Calculated properties

Within r2SCAN, ZnSc$_{5}$S$_{8}$ (zinc scandium sulfide) (F-43m) is found to have a volume of 21.3 Å3/atom.
SrPd$_{4}$Sb$_{12}$ (strontium palladium antimonide) (Im-3) was studied in r2SCAN+rVV10, where its volume equals 25.5 Å3/atom.
Within r2SCAN, MgTe6O13 (R-3) is found to have a volume of 14.4 Å3/atom. In the lab, it shows a volume of 14.15 Å³/atom (295 K, diffraction).
CsHIF (Cm) was studied in r2SCAN+rVV10, where its volume equals 30.0 Å3/atom.